DFT results

ordered Sc0.4Ga0.2Al0.4N (F222, #22)
functional: r2SCAN
V/N: 12.2 A^3/atom

Li3CeBi2 (P-3m1)
functional: r2SCAN
V/N: 24.2 A^3/atom
lab value: volume 23.63 Å³/atom (200 K, diffraction)